When AlAs (F-43m) is measured, the band gap is 2.16 eV.
Task: estimate the r2SCAN+D3(BJ) result for zinc blende AlAs.
Answer: computed electronic band gap 1.80 eV

Task: estimate the HSE06@PBE result for rhombohedral K3RbSeS4 (R3m).
Answer: computed electronic band gap 1.78 eV